DFT results

Formula & Space group & System & Functional & Remark & Result & experiment \\
\hline
SnZn$_{15}$Ge$_{16}$As$_8$P$_{24}$ & #1 & - & r²SCANh & - & magnetic moment 0.00 μB per atom & - \\
ZrAu & P4/mmm & (100) surface & DFT (r2SCAN) & - & surface energy 1.70 J/m² & - \\
ZnYCsTe$_3$ & #63 & - & r²SCAN+rVV10 & - & density 5.21 g/cm³; energy above competing phases -20 meV/atom; cohesive energy 3.70 eV/atom & density 5.229 g/cm³ (orthorhombic, 153 K, X-ray density) \\
TiCu$_2$Te$_3$ & #12 & - & r²SCAN+rVV10 & - & bulk modulus 51 GPa & - \\
LaAg$_4$In$_3$Se$_8$O$_{32}$ & #12 & - & DFT (r2SCAN) & - & theoretical band gap with spin-orbit coupling 1.47 eV & - \\
In$_3$SbTe$_3$(010) slab & #8 & - & DFT (r2SCAN) & on (010), next to In and Te & barrier to splitting gaseous H2 in r2SCAN 0.805 eV; energy of H2's fragments side by side in r2SCAN 0.74 eV; transition-state energy for splitting H2 in r2SCAN 0.81 eV & - \\
Sn$_4$Ni$_3$La$_3$ & #220 & - & DFT (r2SCAN) & - & formation energy -0.59 eV per atom & - \\
Ga$_{13}$Nb$_5$ & #65 & - & DFT (r2SCAN) & - & volume 15.9 Å³ per atom & volume 15.99 Å³/atom (diffraction) \\
Pd$_2$NiTe$_2$ & #72 & - & DFT (r2SCAN) & - & volume 18.7 Å³ per atom & - \\
Ir$_2$V(112) slab & #141 & - & DFT (r2SCAN) & - & surface energy 2.92 J/m² & - \\
Sc$_3$Pa$_5$ & #123 & - & DFT (r2SCAN) & - & density 10.82 g/cm³; energy above competing phases 69 meV/atom; cohesive energy 5.43 eV/atom; states at Fermi level 1.73 per eV per atom & - \\
Ta$_2$BaKO$_6$(211) slab & #225 & - & r²SCAN+rVV10 & - & work function 2.65 eV & - \\
La3MgBi5 & P63/mcm & - & DFT (PBEsol) & - & formation energy -0.79 eV per atom & - \\
ordered In$_{0.5}$Al$_{0.5}$Sb & #115 & - & hybrid DFT (HSE06) & - & volume 32.0 Å³ per atom & - \\
PtFe$_3$Sb$_8$ & #10 & - & DFT (r2SCAN) & the magnetic order is undecided & magnetic moment 0.00 μB per atom & - \\
In$_4$Rh$_2$Tm$_5$ & #55 & elements: metals & DFT (r2SCAN) & - & energy of the cheapest swap of two unlike atoms 1.53 eV & - \\